- M'-type LuTaO$_4$, uniaxial strain ε = +2% along [010]: PBEsol average volume per atom 11.9 Å³/atom; vs expt.: unstrained LuTaO4 (P2/c): volume = 11.92 Å³/atom (diffraction)
- Mg$_2$SSe (space group P3m1): PET-OMAD-S (machine-learned potential) average volume per atom 24.3 Å³/atom
- Ni$_4$GeSi$_3$ (space group P2$_1$), -3% (001) biaxial strain: PBEsol density of states within about 0.4 eV of the Fermi energy 0.270 states/eV per atom, E$_{strain}$ 8.697 meV/atom, average in-plane stress (σ$_{xx}$ + σ$_{yy}$)/2 (tensile > 0) -2.875 GPa
- I-AuBr, +3% (001) biaxial strain: PBE+D3(BJ) (remark: doubtful) electron band mass 0.67 m0
- half-Heusler ZrNiSn, -1% (001) biaxial strain: PBEsol average volume per atom 18.4 Å³/atom; vs expt.: unstrained ZrNiSn (F-43m): volume = 19.04 Å³/atom (diffraction)
- MoS2, sheet, +0.8% biaxial strain in its plane: PBE computed smallest direct gap 1.714 eV
- CaFe$_2$Si$_4$O$_{12}$ (space group C2): MACE-MPA-0 (machine-learned potential) (remark: not the ground state) average volume per atom 11.8 Å³/atom
- gamma-CuBr (space group F$\bar{4}$3m), uniaxial strain ε = +1.6% along [110]: GFN1-xTB (tight binding) computed energy gap 2.17 eV; vs expt.: unstrained CuBr (cubic, F-43m): band gap = 2.94 eV (300 K, direct)
- In3Al2Sb5 (space group Imm2): r2SCAN ΔE$_f$ -0.24 eV atom⁻¹
- BaScMn$_4$O$_7$ (barium scandium manganese oxide) (space group C2): PBE+U ΔE$_f$ -2.47 eV atom⁻¹
- Cu3Sc2AlO6 (space group C2/m), on the lattice of Cu3In2AlO6: PBE mean nearest-neighbour (NN) spacing 1.941 angstrom, ⟨d⟩ from the Sc site to its 6 NNs 2.169 angstrom
- Ga$_6$Se$_5$S (space group Cm): r2SCAN+rVV10 harmonic mean of the directional hole effective masses 0.283 m0
- GeSi$_2$N$_4$ (space group Pm): PBE average volume per atom 11.4 Å³/atom
- MnVNP (space group Cc), +0.8% (001) biaxial strain: r2SCAN (remark: doubtful: the average over energy may be far from the value at the Fermi level itself, and can even change the other way) density of states within about 0.4 eV of the Fermi energy 0.729 states/eV per atom
- MoAg intermetallic (space group Cmmm): r2SCAN density of states within about 0.2 eV of the Fermi energy 0.695 states/eV per atom
- MgSn$_2$ZnO$_4$ (magnesium tin zinc oxide) (space group Pmmm), using the MgCu$_2$ZnO$_4$ cell parameters: PBE density of states within about 0.2 eV of the Fermi energy 0.311 states/eV per atom
- vacancy-ordered double perovskite Cs$_2$SnCl$_6$, -1.5% (001) biaxial strain: r2SCAN calculated density 3.526 g cm⁻³, mean nearest-neighbour (NN) spacing 2.718 angstrom, shortest bond length from Cl to its first coordination sphere 2.449 angstrom, maximum distance from Cl to its first-shell neighbors 2.460 angstrom, strain perpendicular to the (001) plane 1.412 %
- FeTaO$_4$ (iron tantalum oxide) (space group P2/c): HSE06 largest atomic spin magnetic moment 4.252 μB; vs expt.: FeTaO4 (P42/mnm): ordered moment = 2.96 μB (for Fe, 77 K)
- corundum V2O3 (space group R-3c), +1.2% uniaxial strain along [0001]: PBEsol magnetization M 0.43 μB per atom
- Cu$_2$ZnSiO$_4$ (space group P$\bar{3}$m1): PBEsol ΔE$_f$ -1.05 eV atom⁻¹
- Ga4 S2 Se1 Te1, two-dimensional (2D) nanosheet: LDA (remark: doubtful) conduction band minimum below the vacuum level 3.88 eV
- RbNbWO$_6$ (rubidium niobium tungsten oxide) (space group Imma): r2SCAN computed smallest direct gap 3.385 eV
- MgLaLuO$_4$ (magnesium lanthanum lutetium oxide) (space group I4mm): LDA (remark: doubtful) harmonic mean of the directional hole effective masses 1.955 m0
- wurtzite CdTe: mBJ computed energy gap 1.89 eV; vs expt.: CdTe (wurtzite, P63mc): band gap = 1.53 eV (nanostructure, micro-photoluminescence)
- Y$_2$LuScO$_6$ (yttrium lutetium scandium oxide) (space group P3m1), +1.5% (0001) biaxial strain: PBE average volume per atom 13.0 Å³/atom
- ZrTaC2 (space group Pmm2): SevenNet-l3i5 (machine-learned potential) average volume per atom 12.1 Å³/atom
- IrCoNiSi6 (space group P3m1): PBE density of states within about 0.2 eV of the Fermi energy 0.239 states/eV per atom
- δ′-NbN (space group P6$_3$/mmc): PBE average volume per atom 10.7 Å³/atom; vs expt.: volume = 10.55 Å³/atom (diffraction)
- WZrS$_4$ (tungsten zirconium sulfide) (space group P$\bar{6}$m2): HSEsol computed energy gap 0.00 eV
- Au2CuSn3 (space group C2/m): WC computed energy gap 0.00 eV
- CoPd$_3$Ni$_2$ intermetallic (space group C2/m): LDA magnetization M 0.70 μB per atom
- Pb$_2$ZrTiO$_6$ (lead zirconium titanium oxide) (space group R3m): r2SCAN (remark: doubtful: it includes the strain energy of another functional's geometry) ΔE$_f$ -2.68 eV atom⁻¹